B1 OTi; r²SCAN+rVV10; volume 9.8 Å³ per atom; vs expt.: volume = 9.11 Å³/atom (diffraction)